vdW-DF2 gives AlNbO6Pb2 (Fm-3m) a bulk modulus of 157 GPa.
MACE-MPA-0 (machine-learned potential) predicts that Pb2YNbO6 (C2/m) has a bulk modulus of 131 GPa.
GGA-PBEsol gives AuCs4O2RbSe (P4/mmm) a bulk modulus of 22 GPa.
SevenNet-0 (machine-learned potential) gives Ag2Ge2U (I4/mmm) a bulk modulus of 82 GPa.
r2SCAN+D3(BJ) gives alpha-O (C2/m) (starting from the C2/m structure) a bulk modulus of 4 GPa. In experiments on it, the bulk modulus is 3.6 GPa (at 8 K, from the isothermal compressibility).
PET-MAD-S 1.6 (machine-learned potential) predicts that AuPd6Pt (P4/mmm) has a bulk modulus of 168 GPa.
MACE-MPA-0 (machine-learned potential) predicts that LaOSe (Cmce) has a bulk modulus of 87 GPa.
rev-vdW-DF2 predicts that AuS2Cl (C2221) (on the lattice of AuS2Br) has a bulk modulus of 12 GPa.